Calculated properties

LAK gives HfO4Sn (space group P-4m2) (remark: doubtful: it includes the strain energy of another functional's geometry) a formation energy of -2.9 eV/atom.
DFT-PBE gives Al2AsBSb2 (space group P3m1) a shear modulus (Hill average) of 39.62 GPa, a Young's modulus (Hill average) of 98.41 GPa, an elastic constant C11 of 117.4 GPa, an elastic constant C12 of 32.38 GPa, an elastic constant C13 of 31.16 GPa and an elastic constant C33 of 151.2 GPa.
DFT-PBE predicts that V2PtNiSi2 (space group R3m) (remark: doubtful: it includes the strain energy of another functional's geometry) has a formation energy of -0.4 eV/atom.
PET-OMat-S (machine-learned potential) predicts that ordered W0.5Mo0.5N (space group P-3m1) has a formation energy of -0.4 eV/atom.
LAK gives Li5S5Ta (space group C2/m) (remark: doubtful) a mean electron effective mass of 0.52 m_e.
DFT-HSE06 gives Nd2NiO4 (space group Fmmm) a net magnetic moment of 0.0 μB/atom.
PBE+D3(BJ) gives Al4Se3S (space group P3m1) a density of 3.293 g/cm³, a mean distance to the nearest neighbour of 2.417 Å, a lattice constant a of 3.684 Å, a lattice constant c of 16.17 Å and a mean distance from the Al site to its 4 nearest neighbours of 2.454 Å.
PET-OMAD-S (machine-learned potential) gives HfN3TaTi (space group P-3m1) a lowest optical phonon at the zone centre (negative if imaginary) of 70.22 cm⁻¹.
PET-OMat-S (machine-learned potential) gives Ag2As2EuK (space group P-3m1) an elastic constant C44 of 14.13 GPa.
DFT-PBE predicts that CdO6Zn5 (space group Cm) has a mean electron effective mass of 0.10 m_e.
MACE-MPA-0 (machine-learned potential) gives cubic perovskite strontium zirconate an elastic Debye temperature of 560.0 K.
PET-MAD-S 1.6 (machine-learned potential) gives Mg2SSe3Zn2 (space group P3m1) (ε_biax = -1% in the (0001) plane) an energy relative to the unstrained cell of 1.607 meV/atom and a mean in-plane stress, positive in tension of -1.103 GPa.
DFT-PBEsol gives Ag2BiPS4 (space group C2/m) a formation energy of -0.1 eV/atom.
RPBE gives AlGaIn2O6 (space group R3) (8 GPa) a mean electron effective mass of 0.25 m_e.
DFT-PBE predicts that MoO5W (space group Amm2) (ε_biax = -1% in the (100) plane) has a density of states within about 0.2 eV of the Fermi level of 0.334 states/eV per atom, an energy relative to the unstrained cell of 5.212 meV/atom and a mean in-plane stress, positive in tension of -5.936 GPa.
LDA (VWN) gives L10 CoPd a net magnetic moment of 1.1 μB/atom. Measurements on CoPd (alloy, Fm-3m) find a saturation moment per atom of 1.165 μB (magnetic induction).
DFT-PBEsol gives PdCd2Al (space group Pm) a density of states within about 0.2 eV of the Fermi level of 0.355 states/eV per atom.
GLLB-SC predicts that Cd2Cl6Zn (space group C2/m) (ε_biax = +1.6% in the (010) plane) (remark: doubtful) has a hole mass (harmonic mean over directions) of 1.661 m_e.
DFT-PBE predicts that GaAlSb2 (space group P3m1) has a shear modulus (Hill average) of 28.05 GPa, a Young's modulus (Hill average) of 69.88 GPa, an elastic constant C11 of 87.63 GPa, an elastic constant C12 of 29.02 GPa and an elastic constant C13 of 19.52 GPa.
HSE06@PBE predicts that AsIMg2 (space group R3m) (+3% [11-20] uniaxial strain, lateral dimensions fixed) has a calculated smallest direct gap of 1.376 eV.
PET-OMAD-S (machine-learned potential) predicts that CdClSbSn (space group Pmmn) has a volume of 26 Å³/atom.
rev-vdW-DF2 gives Al2B3GaN6 (space group P3m1) a formation energy of -0.4 eV/atom.
PET-OMat-S (machine-learned potential) predicts that CsGeI2Br (space group Fmmm) has a volume of 41 Å³/atom.
rev-vdW-DF2 gives CrSe4Tl2Zn3 (space group P-4m2) a calculated band gap of 0.0 eV.
DFT-PBEsol gives cubic perovskite calcium zirconate (remark: doubtful) a hole mass (harmonic mean over directions) of 1.281 m_e.
RPBE gives ordered Ta0.5Nb0.5C (space group P-6m2) a volume of 12 Å³/atom.
HSE06@PBE predicts that F6PdRb2 (space group Fm-3m) (ε_biax = -2% in the (001) plane) has a calculated band gap of 4.4 eV.
PET-OMAD-S (machine-learned potential) predicts that ordered In1.25Ga0.75O3 (space group P1) (ε_biax = +1% in the (001) plane) has a volume of 11 Å³/atom.
vdW-DF-cx predicts that a freestanding sheet of SnTe4V (remark: doubtful) has a density of states within about 0.2 eV of the Fermi level of 0.458 states/eV per atom.
DFT-PBEsol gives tricobalt tetraselenide (space group C2/m) a formation energy of -0.3 eV/atom. When Co0.75Se (alloy, γ) is measured, the formation enthalpy is -71.4 kJ/mol (873 K result recalculated to 298 K with estimated heat capacity, isopiestic vapour pressure).
DFT-PBE gives CuAu-ordered Ga0.5Al0.5N (space group P-4m2) (ε_biax = +2% in the (001) plane) a lattice constant a of 3.231 Å, a lattice constant c of 4.365 Å, a density of 4.544 g/cm³, a mean distance to the nearest neighbour of 1.935 Å, a shortest distance from N to its first shell of neighbours of 1.919 Å and a longest distance from N to its first shell of neighbours of 1.981 Å.
B3LYP gives Al2AsGa2Sb3 (space group R3m) (-2.25% [0001] uniaxial strain, lateral dimensions fixed) a calculated smallest direct gap of 1.362 eV.